First-principles data

Task: estimate the PET-OMAD-S (machine-learned potential) result for MgTiO3 in Pm-3m (at 8 GPa) (remark: without LO-TO splitting).
Answer: highest zone-center phonon 691 cm⁻¹
In the lab, MgTiO3 (R-3) at ambient pressure shows a highest zone-centre phonon of 714 cm⁻¹ (powder, 293 K, Raman spectroscopy).